Computed values

Within r2SCAN, stannite-type ZnCu2SiSe4 (remark: doubtful: it includes the strain energy of another functional's geometry) is found to have a formation energy from the elements of -0.49 eV per atom.
Within PBEsol, Al4N3P [Cm] is found to have a formation energy from the elements of -0.97 eV per atom.
Within SevenNet-l3i5 (machine-learned potential), Sc2Si [P63/mmc] is found to have a formation energy from the elements of -0.59 eV per atom.
Within BEEF-vdW, Hg3STeSe [Cc] is found to have a formation energy from the elements of -0.05 eV per atom.
Within PBEsol, ordered MgSi0.5Ge0.5P0.5Sb1.5 [P1] is found to have a formation energy from the elements of -0.10 eV per atom.
Bi4Ga4HgTe [R3m] was studied in PET-OMat-S (machine-learned potential), where its formation energy from the elements equals -0.01 eV per atom.
Within r2SCAN, Pt2Si [P4/nmm] is found to have a formation energy from the elements of -0.59 eV per atom. When Pt2Si (I4/mmm) is measured, the formation enthalpy is -190 kJ/mol (298.15 K, calorimetry).
SnGe6C [Cm] was studied in r2SCAN+SOC, where its formation energy from the elements equals 0.31 eV per atom.
Within PBEsol, Mn3V2Ti [P4/mmm] is found to have a formation energy from the elements of -0.33 eV per atom.
ordered PbS0.6Se0.4 [Immm] was studied in HSE06 (remark: doubtful: it includes the strain energy of another functional's geometry), where its formation energy from the elements equals -0.57 eV per atom.
Ni3AuSn2 [P6/mmm] was studied in PBEsol, where its formation energy from the elements equals -0.14 eV per atom.
Within OFR2, Sr6Ca2N4Se [R3m] (remark: doubtful: it includes the strain energy of another functional's geometry) is found to have a formation energy from the elements of -0.89 eV per atom.
Within LDA, Al4TaTi3 [C2] (remark: doubtful: it includes the strain energy of another functional's geometry) is found to have a formation energy from the elements of -0.29 eV per atom.
In2Ga3As4Bi [I-4m2] was studied in LAK (remark: doubtful: it includes the strain energy of another functional's geometry), where its formation energy from the elements equals -0.32 eV per atom.
Zr6CdGa [Pm-3] was studied in r2SCAN, where its formation energy from the elements equals -0.23 eV per atom.
Within MACE-MPA-0 (machine-learned potential), ordered Mg0.4Zn0.6O [R3m] is found to have a formation energy from the elements of -2.04 eV per atom.